Computed values

Within DFT-PBEsol, tetragonal NaRb2TeH (No. 123) is found to have a cell volume per atom of 30.3 Å³/atom.
trigonal HgLaTlBr6 (No. 149) (1 GPa) was studied in DFT-PBEsol, where its cell volume per atom equals 34.4 Å³/atom.
orthorhombic AgPtY2 (No. 38) was studied in HSEsol, where its density of states within about 0.2 eV of the Fermi energy equals 0.500 states/eV per atom, its Fermi-surface average of vF equals 5.404 10⁵ m/s, its arithmetic mean of the Voigt and Reuss shear moduli equals 28.74 GPa, its modulus of elasticity (Hill average) equals 77.97 GPa, its Poisson's ratio νH in the Hill approximation equals 0.356 and its polycrystalline longitudinal elastic wave velocity vl equals 3.825 km/s.
rhombohedral AlCoIrTa (No. 160) was studied in MS1, where its electron effective mass m* equals 0.29 m_0.
Within PBEsol+U, trigonal WMnBaO6 (No. 149) (+1% [11-20] uniaxial strain) is found to have a computed band-gap energy of 2.13 eV.
Within PBEsol+U, CuCd2GaSe4 (I-4) (-3.6% biaxial strain in the (110) plane) is found to have a computed band-gap energy of 0.38 eV.
Within DFT-r2SCAN, rhombohedral Al3ZnSc2 (No. 166) is found to have an electron-phonon resistivity at 300 K of 18.8 μΩ·cm.
Within DFT-r2SCAN, tetragonal KRb2TeH (No. 123) (+1% [100] uniaxial strain) is found to have a computed band-gap energy of 2.87 eV.
tetragonal ZnPdLaSi2 (No. 119) was studied in DFT-PBEsol, where its cell volume per atom equals 17.7 Å³/atom.
Within DFT-HSE06, rhombohedral Al2InSc2N5 (No. 166) is found to have a computed band-gap energy of 1.98 eV.
Within DFT-PBEsol, hexagonal Ti3SiN2 (No. 194) is found to have an electron-phonon resistivity at 300 K of 45.2 μΩ·cm.
When AlAgSe2 (I-42d) is measured, the volume is 23.83 Å³/atom (diffraction). tetragonal AlAgSe2 (No. 84) was studied in PBEsol+D3(BJ) (remark: doubtful: it relaxed to a cell whose proportions differ from the given one's by over 8%), where its cell volume per atom equals 25.1 Å³/atom.
monoclinic K2H2S (No. 15) was studied in PBEsol+SOC, where its E_form equals -0.66 eV per atom.
TlAsF6 (R-3) (+3% biaxial strain in the (11-20) plane) was studied in DFT-r2SCAN (remark: doubtful: two programs disagree under PBEsol), where its mean NN distance equals 1.892 Å, its distance from arsenic to the closest atom in its first coordination shell equals 1.740 Å, its longest As–X distance (X = first-shell neighbor) equals 1.745 Å and its relative change in the (11-20) interplanar spacing equals -1.943 %.
Within DFT-HSE06, tetragonal Ag4BC (No. 123) is found to have a density of states within about 0.2 eV of the Fermi energy of 0.401 states/eV per atom.
monoclinic Zn2SrBa3P2Sb2 (No. 6) was studied in MGGAC, where its electron effective mass m* equals 0.84 m_0.